formula	symmetry	system	theory	result	experiment
orthorhombic Cd2Cl3Br	Pmm2, #25	-	HSE06+D3(BJ)	calculated E_g^dir 3.934 eV; hole conductivity effective mass (directional harmonic mean) 0.819 m0; arithmetic mean of the Voigt and Reuss shear moduli 8.66 GPa; Hill-averaged Young's modulus 23.17 GPa; ν_H 0.338	-
rhombohedral Al3ScInN5	R3m, #160	-	DFT-HSE06	calculated E_g^dir 2.663 eV	-
Li3AgCl4	R3m	-1% biaxial strain in the (0001) plane	DFT-HSE06	calculated E_g^dir 4.212 eV	-
orthorhombic AgRb3O2	Ibam, #72	-	vdW-DF-cx	calculated E_g^dir 1.576 eV	-
triclinic disodium disulfide (NaS)	P-1, #2	using the NaSe cell parameters	GW (G0W0 from HSE06)	calculated E_g^dir 4.197 eV	-
rock-salt ZnO	Fm-3m	-1.5% uniaxial strain along [111], other dimensions held	r²SCAN+D4	calculated E_g^dir 3.143 eV	unstrained ZnO (P63mc): band gap 3.37 eV (300 K)
ScGa2Al2N5	R3m	+1% biaxial strain in the (0001) plane	evGW0@r²SCAN	calculated E_g^dir 3.910 eV	-
trigonal Zn5CdTe6	P3m1, #156	-	DD-PBE0	calculated E_g^dir 1.754 eV	-
AgRhS2	P3m1	-	DFT-HSE06	calculated E_g^dir 1.902 eV; E − E(R-3m) 73.33 meV per atom	-
tetragonal HfMgN2	I41/amd, #141	-	DFT-HSE06	calculated E_g^dir 1.795 eV	-
Cs2SeF2Cl4	I4/mmm	+0.75% uniaxial strain along [110]	DFT-HSE06	calculated E_g^dir 3.798 eV	-
tetragonal ZrBa2GeO6	P4/mmm, #123	using the Ba2ZrSnO6 cell parameters	DFT-HSE06	calculated E_g^dir 3.039 eV	-
MgZn3S2Te2	C2	+0.8% uniaxial strain along [100]	DFT-HSE06	calculated E_g^dir 2.618 eV; energy relative to the unstrained structure 0.275 meV per atom; uniaxial normal stress (compression negative) 0.444 GPa	-
cubic InIrBe4	F-43m, #216	-	DFT-HSE06	calculated E_g^dir 1.320 eV	-
Cs2AuCl	R3m	-	RS-DDH	calculated E_g^dir 4.686 eV	-
Al6N5P	P31m	-1.2% biaxial strain in the (0001) plane	DD-PBE0	calculated E_g^dir 4.670 eV	-
orthorhombic Hf2N2S	Immm, #71	using the Hf2N2Se cell parameters	TPSS	calculated E_g^dir 2.211 eV	-
alpha-PbO2-type germanium(IV) oxide	-	under +1.8% shear between [001] and [010]	DD-r²SCANH	calculated E_g^dir 5.268 eV	unstrained GeO2 (rutile, P42/mnm): band gap 4.68 eV (10 K, optical absorption)
tetragonal strontium thioaluminate (SrAl2S4)	I422, #97	(110) plane strained biaxially by -0.8%	GW (G0W0 from r²SCAN)	calculated E_g^dir 5.754 eV	-
chalcopyrite ZnGeSb2	I-42d, #122	(001) plane strained biaxially by +1.5%	DFT-HSE06	calculated E_g^dir 0.310 eV; energy relative to the unstrained structure 3.518 meV per atom; average in-plane normal stress (+ tensile, − compressive) 1.437 GPa	-
rhombohedral platinum(IV) selenide (PtSe2)	R-3m, #166	-	HSE06+D3(BJ)	calculated E_g^dir 1.222 eV	-
wurtzite cadmium(II) telluride	-	(11-20) plane strained biaxially by +1.5%	DFT-HSE06	calculated E_g^dir 1.403 eV	CdTe (P63mc): band gap 1.47 eV (film, UV-Vis absorption)
tetragonal InCd2AgS4	I-42m, #121	using the AgZn2InS4 cell parameters	HSE12s	calculated E_g^dir 2.152 eV	-
4H-stannic sulfide	P63mc, #186	under +1.12% shear between [1-100] and [0001]	SCAN+rVV10	calculated E_g^dir 1.837 eV	unstrained SnS2 (CdI2 type, P-3m1): smallest direct gap 2.88 eV (single crystal, forbidden direct transitions, optical absorption)
rhombohedral Zn2Hg2Cd3S7	R3m, #160	-	DFT-HSE06	calculated E_g^dir 1.434 eV	-
tetragonal silicon(IV) sulfide	-	(110) plane strained biaxially by +0.8%	DFT-HSE06	calculated E_g^dir 4.392 eV	-
β-trisilicon tetranitride	-	under +2.25% shear between [0001] and [11-20]	DFT (LDA)	calculated E_g^dir 4.386 eV	unstrained Si3N4 (c (cubic), Fd-3m): band gap 4.8 eV
tetragonal AlRb2H5	P4/mmm, #123	-	HSE12	calculated E_g^dir 4.008 eV; hole conductivity effective mass (directional harmonic mean) 0.958 m0	-
monoclinic germanium ditelluride (GeTe2)	P21/c, #14	using the SiTe2 cell parameters	HSE06+D3(BJ)	calculated E_g^dir 1.149 eV	-
orthorhombic AgK2Sb	Cmcm, #63	-2.25% uniaxial deformation along [100]	DFT-HSE06	calculated E_g^dir 1.942 eV; energy relative to the unstrained structure 2.169 meV per atom; uniaxial normal stress (compression negative) -0.880 GPa	-
SrCaAl2Si2O8F2	C2	-0.75% biaxial strain in the (010) plane	DFT-HSE06	calculated E_g^dir 7.229 eV	-
tetragonal Mg4CdSeTe4	I4/mmm, #139	at a pressure of 4 GPa	DFT-HSE06	calculated E_g^dir 1.034 eV	-